Simulation summary

When ordered Cd₀.₅Zn₀.₅O (P4̄m2) (biaxially strained by +0.5% in the (100) plane) is calculated with PET-MAD-S 1.6 (machine-learned potential), the V/N is 13.9 Å³/atom.
When TiMo₃S₈ (P6̄m2) is calculated with GFN1-xTB (tight binding) (remark: doubtful: it relaxed to a cell whose proportions differ from the given one's by over 8%), the V/N is 17.8 Å³/atom.
We ran MACE-MPA-0 (machine-learned potential) on NiAs-type NiTe (biaxially strained by +0.5% in the (0001) plane) and found that its V/N is 18.8 Å³/atom. Experimentally, unstrained NiTe (P63/mmc) has a volume of 18.15 Å³/atom (diffraction).
When Li3Co2CuO6 (C2/m) is calculated with SevenNet-0 (machine-learned potential), the V/N is 8.5 Å³/atom.
When Sc₂GaN₃ (P3m1) is calculated with PBEsol, the V/N is 13.3 Å³/atom.
When YLaMgO₄ (I4mm) is calculated with PBEsol, the V/N is 12.6 Å³/atom.
We ran Stillinger-Weber (force field) on Zn₂CdTe₃ (P3m1) and found that its V/N is 30.1 Å³/atom.
When Hf2TaC3 (P-3m1) is calculated with PBEsol, the V/N is 11.7 Å³/atom.
When NbScS₄ (I4̄) is calculated with r²SCAN+D3(BJ), the V/N is 27.0 Å³/atom.
We ran PBE on Al₁₂CuRu (Amm2) (at 2.5 GPa) and found that its V/N is 15.6 Å³/atom.
We ran PET-MAD-S 1.6+D3(BJ) (machine-learned potential) on SbGaSe₂Te (R3m) and found that its V/N is 26.1 Å³/atom.
We ran MACE-MPA-0 (machine-learned potential) on ordered In₀.₇₅Ga₀.₁₂₅Al₀.₁₂₅N (P3m1) (biaxially strained by -1.5% in the (0001) plane) and found that its V/N is 14.4 Å³/atom.